Simulation summary

SCAN0 gives AlB2As3 in P3m1 a calculated largest gap near E$_F$ of 1.802 eV and a calculated ε(lowest unoccupied) − ε(highest occupied) of 1.802 eV.
LC-ωPBE predicts that Re incorporated on the Cu sublattice (Re$_{Cu}$) in copper(II) molybdate-III (1/4 substitution) (remark: not the ground state; doubtful) has a calculated largest gap near E$_F$ of 4.416 eV.
HSE06 hybrid DFT predicts that a neutral F monovacancy (V$_{F}$) (next to 1 Bi, 8 F, 2 Hg and 1 Na) in NaHgBiF$_6$ in P3 (27 atoms per supercell) has a calculated largest gap near E$_F$ of 2.655 eV, a calculated ε(lowest unoccupied) − ε(highest occupied) of 1.346 eV, a total magnetic moment per cell of 1 Bohr magnetons and a largest atomic spin magnetic moment of 0.379 Bohr magnetons.
vdW-DF-C09 predicts that a neutral Lu vacancy in LaLuO3 in P63/mmc (30-atom cell) has a calculated largest gap near E$_F$ of 2.982 eV and a calculated ε(lowest unoccupied) − ε(highest occupied) of 0.000 eV. In the lab, undoped LaLuO3 (perovskite, Pnma) shows an optical gap of 5.6 eV.
GGA-PBEsol gives Sb incorporated on the Mg sublattice (Sb$_{Mg}$) (site 2 of 2) in Mg$_2$ZnWO$_6$ in R3 (1/8 substitution) a calculated largest gap near E$_F$ of 1.473 eV and a calculated ε(lowest unoccupied) − ε(highest occupied) of 0.000 eV.
HSE06 hybrid DFT gives a neutral Br vacancy in Bi3O4Br in P4/mmm (32-atom cell) a calculated largest gap near E$_F$ of 1.648 eV and a calculated ε(lowest unoccupied) − ε(highest occupied) of 0.000 eV.
PBEsol+U gives layered hexagonal MgMoN$_2$ a calculated largest gap near E$_F$ of 0.517 eV and a calculated ε(lowest unoccupied) − ε(highest occupied) of 0.517 eV.
GGA-PBEsol gives a neutral Sb vacancy in LaPtSbO6 in P312 (54-atom cell) a calculated largest gap near E$_F$ of 2.107 eV and a calculated ε(lowest unoccupied) − ε(highest occupied) of 0.000 eV.
DD-RSH-CAM predicts that Ag$_2$MnI$_4$ in P$\bar{4}$2m has a calculated largest gap near E$_F$ of 4.062 eV, a calculated ε(lowest unoccupied) − ε(highest occupied) of 4.062 eV and a largest atomic spin magnetic moment of 4.639 Bohr magnetons.
HSE06 hybrid DFT predicts that PbTi$_3$O$_7$ in P2$_1$/m has a calculated largest gap near E$_F$ of 3.305 eV and a calculated ε(lowest unoccupied) − ε(highest occupied) of 3.305 eV.
r2SCAN meta-GGA gives a neutral Co-on-Mn antisite (Co$_{Mn}$) in Ca$_3$CoMnO$_6$ in R$\bar{3}$c (44 atoms per supercell) (remark: doubtful: the run may have ended in a false, metastable or unconverged electronic or spin state) a calculated largest gap near E$_F$ of 1.000 eV and a calculated ε(lowest unoccupied) − ε(highest occupied) of 0.000 eV. Experimentally, Ca3CoMnO6 (R-3c) has a band gap of 1.73 eV (film, UV-visible absorption).
DD-RSH-CAM predicts that H4MnO2Br2 in C2/m (remark: not the ground state) has a calculated largest gap near E$_F$ of 6.360 eV, a calculated ε(lowest unoccupied) − ε(highest occupied) of 6.360 eV and a largest atomic spin magnetic moment of 4.469 Bohr magnetons.
DD-RSH-CAM predicts that Ge incorporated on the N sublattice (Ge$_{N}$) (site 6 of 8) in ZnN$_6$ in C2 (1/48 substitution) has a calculated largest gap near E$_F$ of 4.061 eV, a calculated ε(lowest unoccupied) − ε(highest occupied) of 4.061 eV, a total magnetic moment per cell of 1 Bohr magnetons and a largest atomic spin magnetic moment of 0.257 Bohr magnetons.
HSE06 hybrid DFT predicts that Li substituting for Bi in Bi4Si3O12 in I-43d (1 in 8) has a calculated largest gap near E$_F$ of 2.825 eV and a calculated ε(lowest unoccupied) − ε(highest occupied) of 2.034 eV. Experiment gives undoped Bi4Si3O12 (I-43d) an optical gap of 4.35 eV (single crystal, transmission cut-off wavelength).
DD-r2SCANH gives Si incorporated on the Li sublattice (Si$_{Li}$) (site 3 of 3) in Li$_7$TaO$_6$ in R3 (3.57% Si substitution) (remark: doubtful) a calculated largest gap near E$_F$ of 3.447 eV.
r2SCAN meta-GGA predicts that Si substituting for Zn in Cu2ZnSnS4 in I-4 (1 in 4) has a calculated largest gap near E$_F$ of 0.417 eV and a calculated ε(lowest unoccupied) − ε(highest occupied) of 0.000 eV.